1. ScHfW2B6 (Amm2, no. 38): DFT-r2SCAN average volume per atom 10 Å³ per atom
2. NaMn4O8 (C2/m): r2SCAN+U+rVV10 average volume per atom 12 Å³ per atom
3. KAgSe (Cmcm, no. 63): DFT-PBE average volume per atom 40 Å³ per atom; vs experiment: KAgSe (P4/nmm): volume = 25.84 Å³/atom (diffraction)
4. LiPdVO4 (Imma, no. 74): r2SCAN+U average volume per atom 13 Å³ per atom